{"formula": "Nd16C2O23", "sg": "P1", "xc": "HSE", "remark": "4f levels left out", "calculated least direct gap [eV]": 4.52}
{"formula": "Ac2MgO4 (actinium magnesium oxide)", "sg": "I4/mmm, tetragonal", "xc": "HSE", "calculated least direct gap [eV]": 3.87, "density [g/cm³]": 8.06, "energy above competing phases [meV/atom]": 148}
{"formula": "CaHg2O2 (calcium mercury oxide)", "sg": "R-3m, rhombohedral", "xc": "HSE", "calculated least direct gap [eV]": 2.37}
{"formula": "ZnCoS2", "sg": "I-42d", "xc": "HSE", "calculated least direct gap [eV]": 3.34}
{"formula": "Al3Hf2NaO12Y2", "sg": "I41/acd, tetragonal", "xc": "HSE", "calculated least direct gap [eV]": 6.24}
{"formula": "CsLiSe (cesium lithium selenide)", "sg": "P4/nmm, tetragonal", "xc": "r2SCAN+rVV10", "calculated least direct gap [eV]": 2.69}
{"formula": "silver(I) iodide", "sg": "P4/nmm, tetragonal", "xc": "HSE06+D3", "calculated least direct gap [eV]": 2.36, "calculated band gap with spin-orbit coupling [eV]": 1.76, "density [g/cm³]": 6.75, "energy above competing phases [meV/atom]": 32, "experiment": "AgI (P63mc): band gap 2.8 eV; AgI (iodargyrite, P63mc): density 5.69 g/cm³; AgI (phase not stated): band gap 2.8 eV (direct)"}
{"formula": "NaGaSi2N4", "sg": "I-4", "xc": "HSE", "calculated least direct gap [eV]": 4.64, "calculated band gap with spin-orbit coupling [eV]": 4.12, "density [g/cm³]": 4.03, "energy above competing phases [meV/atom]": 160}
{"formula": "AsSbSnZn", "sg": "Cc, monoclinic", "xc": "HSE", "calculated least direct gap [eV]": 0.52, "calculated band gap with spin-orbit coupling [eV]": 0.37}
{"formula": "Na4Ag2FeCl8 (sodium silver iron chloride)", "sg": "I4/mmm, tetragonal", "xc": "HSE", "calculated least direct gap [eV]": 3.15}
{"formula": "La3Si6N11", "sg": "P4bm", "xc": "HSE", "calculated least direct gap [eV]": 4.28, "calculated band gap with spin-orbit coupling [eV]": 4.28}
{"formula": "InCl", "sg": "I-42m", "xc": "HSE", "calculated least direct gap [eV]": 2.24}
{"formula": "chalcopyrite silver aluminium telluride", "xc": "HSE06+D3", "calculated least direct gap [eV]": 2.31, "calculated band gap with spin-orbit coupling [eV]": 2.11, "density [g/cm³]": 5.54, "energy above competing phases [meV/atom]": -28, "experiment": "band gap 2.2 eV (chalcopyrite), band gap 2.27 eV (chalcopyrite, 300 K)"}
{"formula": "ordered Mg0.5Zn0.5Se0.5S0.5", "sg": "P3m1, trigonal", "xc": "HSE", "calculated least direct gap [eV]": 3.09, "calculated band gap with spin-orbit coupling [eV]": 2.96}
{"formula": "LiZnSnSbO6", "sg": "Pnn2", "xc": "r2SCAN+rVV10", "calculated least direct gap [eV]": 2.90}
{"formula": "Hf-Au-Al compound HfAuAl", "sg": "F-43m, cubic", "xc": "HSE", "calculated least direct gap [eV]": 1.13, "calculated band gap with spin-orbit coupling [eV]": 0.87}
{"formula": "O24P6SeTaTi2", "sg": "R3, rhombohedral", "xc": "r2SCANh", "calculated least direct gap [eV]": 1.93, "density [g/cm³]": 3.46}
{"formula": "BiHfS3Cl", "sg": "Pnma", "xc": "r2SCAN+rVV10", "calculated least direct gap [eV]": 1.85}
{"formula": "KMo2O4F5", "sg": "C2", "xc": "HSE06+D3", "calculated least direct gap [eV]": 5.84, "calculated band gap with spin-orbit coupling [eV]": 5.77, "density [g/cm³]": 3.10, "energy above competing phases [meV/atom]": 94}
{"formula": "MoO6Te", "sg": "P321, trigonal", "xc": "r2SCAN+U", "calculated least direct gap [eV]": 1.87}
{"formula": "LaAgTe2", "sg": "R-3m", "xc": "HSE", "calculated least direct gap [eV]": 2.31, "calculated band gap with spin-orbit coupling [eV]": 1.58}
{"formula": "Sc2TiO5", "sg": "Cmc21", "xc": "HSE", "calculated least direct gap [eV]": 5.03}
{"formula": "KBa2BiI2 (potassium barium bismuth iodide)", "sg": "P4/mmm, tetragonal", "xc": "HSE", "calculated least direct gap [eV]": 0.63, "calculated band gap with spin-orbit coupling [eV]": 0.08}
{"formula": "LaInAsN", "sg": "P63mc", "xc": "HSE", "calculated least direct gap [eV]": 2.03, "calculated band gap with spin-orbit coupling [eV]": 1.91, "density [g/cm³]": 6.28, "energy above competing phases [meV/atom]": -36}
{"formula": "Ca3La2O12Te2", "sg": "P21/c, monoclinic", "xc": "HSE", "calculated least direct gap [eV]": 5.47}
{"formula": "LiZnGa3As4 (lithium zinc gallium arsenide)", "sg": "P-43m, cubic", "xc": "r2SCAN+rVV10", "calculated least direct gap [eV]": 0.83}
{"formula": "Na3TaSe4", "sg": "I-43m", "xc": "HSE", "calculated least direct gap [eV]": 2.40}
{"formula": "Rb2LiAlAs2 (rubidium lithium aluminum arsenide)", "sg": "Ibam, orthorhombic", "xc": "HSE06+D3", "calculated least direct gap [eV]": 2.63, "calculated band gap with spin-orbit coupling [eV]": 2.45, "density [g/cm³]": 3.98, "energy above competing phases [meV/atom]": -68}
{"formula": "ZnBeTe2", "sg": "I-42d", "xc": "HSE", "calculated least direct gap [eV]": 2.84, "calculated band gap with spin-orbit coupling [eV]": 2.46, "density [g/cm³]": 5.38, "energy above competing phases [meV/atom]": 11}
{"formula": "cesium permanganate", "sg": "Pnma, orthorhombic", "xc": "HSE", "calculated least direct gap [eV]": 3.48, "calculated band gap with spin-orbit coupling [eV]": 3.45}
{"formula": "NaPd2GaSe4 (sodium palladium gallium selenide)", "sg": "P4/nmm, tetragonal", "xc": "HSE", "calculated least direct gap [eV]": 1.46, "density [g/cm³]": 5.73}
{"formula": "LaTa2VO9 (lanthanum tantalum vanadium oxide)", "sg": "P21, monoclinic", "xc": "HSE", "calculated least direct gap [eV]": 3.81}